crystal; space group; system; experiment; functional; remark; result
CdLiNaO₂; P3m1, #156; (11-20) plane strained biaxially by +3%; -; PBEsol; doubtful; "average ε∞ 4.598; long-wavelength index of refraction (isotropic average) 2.144"
ZrAg₃NaSe₄; P-43m, #215; -; -; AK13; -; "average ε∞ 4.604; long-wavelength index of refraction (isotropic average) 2.146; optical birefringence (extraordinary minus ordinary) 0.000"
LuSr₂SbO₆; C2/m, #12; using the Sr₂LuBiO₆ cell parameters; -; r²SCAN+D3(BJ)-ATM; -; "average ε∞ 3.782; long-wavelength index of refraction (isotropic average) 1.945"
AuKSe₂; P4/mbm, #127; (100) plane strained biaxially by -1%; -; PBEsol; doubtful; "average ε∞ 8.169; long-wavelength index of refraction (isotropic average) 2.858"
GaPt₂Zr₂Sb; I-42d, #122; -; -; PBEsol; doubtful; "average ε∞ 17.63; average κL at 300 K 12.51 W/mK; lattice thermal conductivity perpendicular to the c axis at 300 K 12.45 W/mK; lattice thermal conductivity κL along c at 300 K 12.62 W/mK; average κL at 300 K (isotopically pure) 12.74 W/mK; long-wavelength index of refraction (isotropic average) 4.199"
Li₂O; P4₂/mnm, #136; -; "Li2O (Fm-3m): electronic permittivity = 2.68 (infrared reflectivity); Li2O (cubic, Fm-3m): refractive index = 1.644 (at 589 nm, 298 K)"; LDA; -; "average ε∞ 3.031; long-wavelength index of refraction (isotropic average) 1.741; optical birefringence (extraordinary minus ordinary) -0.139"
SnThK₂Se₄; P2/m, #10; -; -; r²SCAN; -; "average ε∞ 6.081; long-wavelength index of refraction (isotropic average) 2.466"
AlGa₂BP₄; I-42m, #121; -; -; r²SCAN; -; "average ε∞ 9.237; long-wavelength index of refraction (isotropic average) 3.039"
TlAsF6; R-3; +3% biaxial strain in the (11-20) plane; -; r²SCAN; -; "average ε∞ 2.309; long-wavelength index of refraction (isotropic average) 1.519"
Al3Ga5C2O8; P1; -; -; r²SCAN+D4; -; "average ε∞ 3.527; long-wavelength index of refraction (isotropic average) 1.878"
ordered MgSe₀.₅Te₀.₅; I-42d, #122; -; -; r²SCAN; -; "average ε∞ 4.666; long-wavelength index of refraction (isotropic average) 2.160; optical birefringence (extraordinary minus ordinary) 0.003"
BiCdInBr₅Cl; P1, #1; -; -; PBEsol; -; "average ε∞ 4.827; long-wavelength index of refraction (isotropic average) 2.197"
NbCs₂OCl₅; I4mm, #107; -; -; PBEsol; -; "average ε∞ 3.066; long-wavelength index of refraction (isotropic average) 1.751; optical birefringence (extraordinary minus ordinary) -0.078"
Mg₂CdS₂O; Cm, #8; -; -; PBEsol; doubtful; "average ε∞ 5.039; long-wavelength index of refraction (isotropic average) 2.245"
Ga₃PtPd₂Zr₃Li₃; Imm2, #44; -; -; r²SCAN; doubtful; "average ε∞ 18.29; long-wavelength index of refraction (isotropic average) 4.277"
YBaSe₂F; P4/mmm, #123; (001) plane strained biaxially by -1%; -; LDA; -; "average ε∞ 5.880; long-wavelength index of refraction (isotropic average) 2.425; optical birefringence (extraordinary minus ordinary) -0.405"
AuYSO; Cm, #8; -; -; r²SCAN; -; "average ε∞ 5.682; long-wavelength index of refraction (isotropic average) 2.384"
ordered Cd₀.₇₅Mg₀.₂₅S₀.₅Se₀.₅; P3m1, #156; -; -; PBEsol; doubtful; "average ε∞ 6.116; average κL at 300 K 6.862 W/mK; lattice thermal conductivity perpendicular to the c axis at 300 K 7.527 W/mK; lattice thermal conductivity κL along c at 300 K 5.530 W/mK; average κL at 300 K (isotopically pure) 7.080 W/mK; long-wavelength index of refraction (isotropic average) 2.473"
ordered Hf₀.₇₅Zr₀.₂₅O₂; P1, #1; -; -; r²SCAN; -; "average ε∞ 4.620; long-wavelength index of refraction (isotropic average) 2.149"
delafossite AlCuO₂; R-3m, #166; -; electronic permittivity = 3.6 (single crystal, along c, refractive index from interference fringes); PBEsol; -; "average ε∞ 5.737; long-wavelength index of refraction (isotropic average) 2.395; optical birefringence (extraordinary minus ordinary) -0.361"
NbSc₂NaO₆; R3, #146; -; -; PBEsol; -; "average ε∞ 4.567; long-wavelength index of refraction (isotropic average) 2.137; optical birefringence (extraordinary minus ordinary) -0.067"
SnCa₆S₈; Fm-3m, #225; -; -; PBEsol; doubtful; "average ε∞ 5.308; long-wavelength index of refraction (isotropic average) 2.304"
BaB₂ZrS₃O₃; P1, #1; -; -; N12; -; "average ε∞ 4.713; long-wavelength index of refraction (isotropic average) 2.171"
In2H2O2SeS; Pm; -; -; PBEsol; doubtful; "average ε∞ 5.353; long-wavelength index of refraction (isotropic average) 2.314"
La₃NOSeS; Cm, #8; -; -; PBEsol; -; "average ε∞ 6.710; long-wavelength index of refraction (isotropic average) 2.590"
In₂LiAgSe₄; I-4, #82; using the NaLiIn₂Se₄ cell parameters; -; HLE16; -; "average ε∞ 5.028; long-wavelength index of refraction (isotropic average) 2.242"
SnIn₂ZnO₆; R3, #146; +2.4% [0001] uniaxial strain; -; PBEsol; doubtful; "average ε∞ 5.027; long-wavelength index of refraction (isotropic average) 2.242"
GaSbO₄; F-43m, #216; -; -; AM05; -; "average ε∞ 2.518; long-wavelength index of refraction (isotropic average) 1.587; optical birefringence (extraordinary minus ordinary) 0.000"
HgBe₃Te₄; P-43m, #215; -; -; PBEsol; doubtful; "average ε∞ 9.334; long-wavelength index of refraction (isotropic average) 3.055"
CdS; R3m, #160; -; "CdS (phase not stated): refractive index = 2.5 (average); CdS (wurtzite, P63mc): electronic permittivity = 5.31"; r²SCAN+D4; -; "average ε∞ 5.448; long-wavelength index of refraction (isotropic average) 2.334"
Ba2PdPtH8; C2/m; -; -; r²SCAN; -; "average ε∞ 4.513; long-wavelength index of refraction (isotropic average) 2.124"
Cs2TeCl4I2; I4/mmm; -; -; LDA; -; "average ε∞ 4.123; long-wavelength index of refraction (isotropic average) 2.030; optical birefringence (extraordinary minus ordinary) 0.311"